DFT results

Compound; Space group; Method; K_0 [GPa]; experimental value
ScTcN2; Pnma; r2SCAN; 257; -
Ti2Ba3O6Br; P4/nmm; r²SCAN+rVV10; 76; -
TiLiSiN3; Cc; r2SCAN; 121; -
chalcopyrite copper indium ditelluride; -; r2SCAN; 49; bulk modulus 45.4 GPa
Sn3NiY3; C2/m; r2SCAN; 78; -
In4SiTe4; Pa-3; r²SCAN+rVV10; 29; -
NiCo8; I4/mmm; r2SCAN; 205; -
Ca2CuGa3P4; R3m; r2SCAN; 76; -
Cd2PtTh6; P-62m; r2SCAN; 67; -
Pt2NiV; I4/mmm; r2SCAN; 236; -
TcLiP; P4/nmm; PBEsol; 89; -
LiCaMgInTe4; I-4; r²SCAN+rVV10; 29; -
Ir5Mn; P2/m; r2SCAN; 313; -
Ag8Cd3MnSn4Te12S4; Pm; r²SCAN+rVV10; 47; -
In2Mo2C; P63/mmc; r2SCAN; 145; -
AlCsSe2; C2/c; r2SCAN; 15; -
Tl2InAlP4; I-4; r2SCAN; 66; -
Ga2Ni2Ge; P-3m1; r2SCAN; 133; -
AlCsTe2; I-42d; r²SCAN+rVV10; 23; -
Hf2CN; Fd-3m; r2SCAN; 264; -
In7Sc6BaTe14; R-3; r²SCAN+rVV10; 36; -
Fe11TiP8O32; P1; r²SCAN+U; 97; -
CsSc4FePtTe2; P4/mmm; r2SCAN; 35; -
Ba2OTe; P4/nmm; r²SCAN+rVV10; 41; -